{"formula": "zinc blende gallium antimonide", "sg": "F-43m", "experimental value": "a = 6.095 Å (298 K), density = 5.62 g/cm³ (zincblende)", "xc": "PBEsol", "length of lattice vector a [Å]": 6.113, "density [g/cm^3]": 5.568, "average nearest-neighbor distance [Å]": 2.647, "Sb–neighbour distance averaged over the 4 closest atoms [Å]": 2.647}
{"formula": "quartz-type germanium dioxide", "experimental value": "a = 4.982, c = 5.659 Å (hexagonal), density = 4.25 g/cm³ (hexagonal, 298 K)", "xc": "PBE", "length of lattice vector a [Å]": 5.088, "cell length c [Å]": 5.767, "density [g/cm^3]": 4.031, "average nearest-neighbor distance [Å]": 1.766, "Ge–neighbour distance averaged over the 4 closest atoms [Å]": 1.768}
{"formula": "tetragonal Cu2HgSiSe4", "sg": "I-4", "case": "silicon-site germanium, sublattice concentration 1/4", "xc": "PBE", "length of lattice vector a [Å]": 5.738, "cell length c [Å]": 11.51, "average nearest-neighbor distance at the 4-coordinate dopant site [Å]": 2.460, "relative change in volume per atom [%]": 0.905}
{"formula": "Cs2PbO3", "sg": "Cmcm", "case": "N substituting for O (3-fold site), 8.33% N", "xc": "PBEsol", "length of lattice vector a [Å]": 11.26, "b-axis length [Å]": 7.820, "cell length c [Å]": 6.077, "avg. dopant–NN distance [Å]": 2.131, "relative change in volume per atom [%]": 0.687}
{"formula": "orthorhombic ScTaNb2Re2", "sg": "Imm2", "case": "niobium-site zirconium, doped with 12.5% zirconium", "xc": "PBE", "length of lattice vector a [Å]": 5.298, "b-axis length [Å]": 5.496, "cell length c [Å]": 7.533, "average nearest-neighbor distance at the 6-coordinate dopant site [Å]": 2.737, "relative change in volume per atom [%]": 0.828}
{"formula": "rhombohedral GeBiSbTe4", "sg": "R3m", "xc": "rev-vdW-DF2", "length of lattice vector a [Å]": 4.309, "cell length c [Å]": 41.67, "density [g/cm^3]": 6.793, "average nearest-neighbor distance [Å]": 3.003, "average spacing between adjacent layers [Å]": 13.89}
{"formula": "NbSiC2", "sg": "P63mc", "case": "Sb substituting for Nb, 1 in 8", "xc": "LDA", "length of lattice vector a [Å]": 3.178, "cell length c [Å]": 11.05, "average nearest-neighbor distance at the 4-coordinate dopant site [Å]": 2.121, "relative change in volume per atom [%]": 0.950}
{"formula": "orthorhombic Cd4Se3Te", "sg": "Pmm2", "case": "cadmium-site aluminum (next to 4 Se), doped with 6.25% aluminum", "xc": "r2SCAN", "length of lattice vector a [Å]": 4.426, "b-axis length [Å]": 8.821, "cell length c [Å]": 6.191, "average nearest-neighbor distance at the 4-coordinate dopant site [Å]": 2.441, "relative change in volume per atom [%]": -0.579}
{"formula": "orthorhombic TaNb5N6", "sg": "Pmm2", "case": "niobium-site hafnium (site 3 of 3), doped with 20% hafnium", "xc": "PBE", "length of lattice vector a [Å]": 2.971, "b-axis length [Å]": 8.659, "cell length c [Å]": 5.158, "average nearest-neighbor distance at the 6-coordinate dopant site [Å]": 2.280, "relative change in volume per atom [%]": 1.618}
{"formula": "FeB-type LaSi", "sg": "Pnma", "experimental value": "a = 8.392, b = 3.999, c = 6.062 Å (X-ray diffraction, on the paper's own axes), density = 5.386 g/cm³ (orthorhombic, X-ray density)", "xc": "PBEsol", "length of lattice vector a [Å]": 8.357, "b-axis length [Å]": 3.962, "cell length c [Å]": 5.982, "density [g/cm^3]": 5.600, "average nearest-neighbor distance [Å]": 2.800, "shortest nearest-neighbor distance [Å]": 2.487}
{"formula": "MnP-type palladium monosilicide", "case": "silicon-site antimony, sublattice concentration 1/16", "xc": "PBE", "length of lattice vector a [Å]": 5.697, "b-axis length [Å]": 3.479, "cell length c [Å]": 6.225, "average nearest-neighbor distance at the 8-coordinate dopant site [Å]": 2.743, "relative change in volume per atom [%]": 2.487}
{"formula": "rhombohedral HgZnS2", "sg": "R3m", "xc": "r2SCAN", "length of lattice vector a [Å]": 3.977, "cell length c [Å]": 19.84, "density [g/cm^3]": 6.050, "average nearest-neighbor distance [Å]": 2.387, "shortest nearest-neighbor distance [Å]": 2.313}
{"formula": "FeNiB2", "sg": "Pmn21", "xc": "LDA", "length of lattice vector a [Å]": 3.053, "b-axis length [Å]": 5.053, "cell length c [Å]": 3.903, "density [g/cm^3]": 7.511, "average nearest-neighbor distance [Å]": 1.946, "shortest nearest-neighbor distance [Å]": 1.841}
{"formula": "orthorhombic SiS2", "sg": "Ibam", "experimental value": "a = 5.564 Å (structure determination, on the paper's own axes)", "xc": "r2SCAN+D3(BJ)", "length of lattice vector a [Å]": 5.485, "b-axis length [Å]": 9.580, "cell length c [Å]": 5.512}
{"formula": "tetragonal SrBaNb2O6", "sg": "P4/mmm", "case": "oxygen-site fluorine (site 2 of 2), doped with 8.33% fluorine", "xc": "LDA", "length of lattice vector a [Å]": 5.696, "cell length c [Å]": 4.056, "average nearest-neighbor distance at the 2-coordinate dopant site [Å]": 2.125, "relative change in volume per atom [%]": 1.203}
{"formula": "Cu3Al2", "case": "thin film exposing the (001) face, ~10 Å thick ({103} of the parent tetragonal lattice)", "xc": "PBEsol", "length of lattice vector a [Å]": 2.960, "b-axis length [Å]": 8.621, "average nearest-neighbor distance [Å]": 2.453, "out-of-plane distance between the outermost atoms [Å]": 7.995}
{"formula": "TaSi4C5", "sg": "Imm2", "case": "P substituting for Si (site 2 of 2), 25% P", "xc": "PBEsol", "length of lattice vector a [Å]": 3.040, "b-axis length [Å]": 15.73, "cell length c [Å]": 4.510, "average nearest-neighbor distance at the 4-coordinate dopant site [Å]": 1.817, "relative change in volume per atom [%]": -2.070}
{"formula": "rhombohedral Zr2CN", "sg": "R-3m", "xc": "PBEsol", "length of lattice vector a [Å]": 3.262, "cell length c [Å]": 15.99, "density [g/cm^3]": 7.047, "average nearest-neighbor distance [Å]": 2.304, "shortest nearest-neighbor distance [Å]": 2.301}
{"formula": "monoclinic SnPtS3Se", "sg": "Pm", "xc": "PBE+D3(BJ)", "length of lattice vector a [Å]": 5.360, "b-axis length [Å]": 3.682, "cell length c [Å]": 6.326}
{"formula": "monoclinic Mg2Zn", "sg": "C2/m", "xc": "PBEsol", "length of lattice vector a [Å]": 10.31, "b-axis length [Å]": 3.120, "cell length c [Å]": 7.783, "density [g/cm^3]": 3.279, "average nearest-neighbor distance [Å]": 2.777, "∠(a, c) of the conventional cell [deg]": 112.8}
{"formula": "tetragonal RuNiAl2", "sg": "P4/mmm", "xc": "PBE", "length of lattice vector a [Å]": 3.002, "cell length c [Å]": 5.727}
{"formula": "Sc2AlN3", "sg": "Immm", "xc": "PBE", "length of lattice vector a [Å]": 3.085, "b-axis length [Å]": 4.466, "cell length c [Å]": 9.236}
{"formula": "VFeN2", "sg": "P-4m2", "case": "Cr substituting for V, 1 in 8", "xc": "PBEsol", "length of lattice vector a [Å]": 3.052, "cell length c [Å]": 4.220, "average nearest-neighbor distance at the 4-coordinate dopant site [Å]": 1.845, "relative change in volume per atom [%]": -0.504}
{"formula": "GeBi2Te4", "case": "As substituting for Te (next to 3 Bi) in a sheet, 1 in 16", "xc": "PBE", "length of lattice vector a [Å]": 4.304, "out-of-plane distance between the outermost atoms [Å]": 11.40, "average nearest-neighbor distance at the 3-coordinate dopant site [Å]": 2.829, "change in the in-plane area per atom [%]": -1.465}
{"formula": "rhombohedral GaAlP2", "sg": "R3m", "case": "aluminum-site zinc, sublattice concentration 1/7", "xc": "PBE", "length of lattice vector a [Å]": 3.883, "cell length c [Å]": 19.15, "average nearest-neighbor distance at the 4-coordinate dopant site [Å]": 2.377, "relative change in volume per atom [%]": -0.163}
{"formula": "alpha-quartz silica", "experimental value": "a = 4.914, c = 5.405 Å (α-quartz), density = 2.7 g/cm³ (α-quartz)", "xc": "PBEsol", "length of lattice vector a [Å]": 4.958, "cell length c [Å]": 5.452, "density [g/cm^3]": 2.579, "average nearest-neighbor distance [Å]": 1.621, "shortest nearest-neighbor distance [Å]": 1.621}
{"formula": "tetragonal nonacobalt octasulfide", "sg": "I4/mmm", "xc": "PBE", "length of lattice vector a [Å]": 6.922, "cell length c [Å]": 9.789}
{"formula": "orthorhombic titanium orthosilicate", "sg": "Cmmm", "xc": "PBEsol", "length of lattice vector a [Å]": 6.239, "b-axis length [Å]": 6.294, "cell length c [Å]": 2.785}
{"formula": "YCI", "case": "two-dimensional structure", "xc": "PBEsol", "length of lattice vector a [Å]": 3.835, "b-axis length [Å]": 7.174, "out-of-plane distance between the outermost atoms [Å]": 6.908}
{"formula": "tetragonal Mg2HgSeTe2", "sg": "I-4m2", "case": "mercury-site bismuth, sublattice concentration 1/5", "xc": "PBEsol", "length of lattice vector a [Å]": 4.526, "cell length c [Å]": 18.70, "average nearest-neighbor distance at the 4-coordinate dopant site [Å]": 3.024, "relative change in volume per atom [%]": 2.384}
{"formula": "wurtzite MgTe", "sg": "P63mc", "experimental value": "a = 4.54, c = 7.39 Å (wurtzite, 298 K)", "xc": "PBEsol", "length of lattice vector a [Å]": 4.563, "cell length c [Å]": 7.412}
{"formula": "rhombohedral Ga3AlP3As", "sg": "R3m", "xc": "PBEsol", "length of lattice vector a [Å]": 3.888, "cell length c [Å]": 38.12}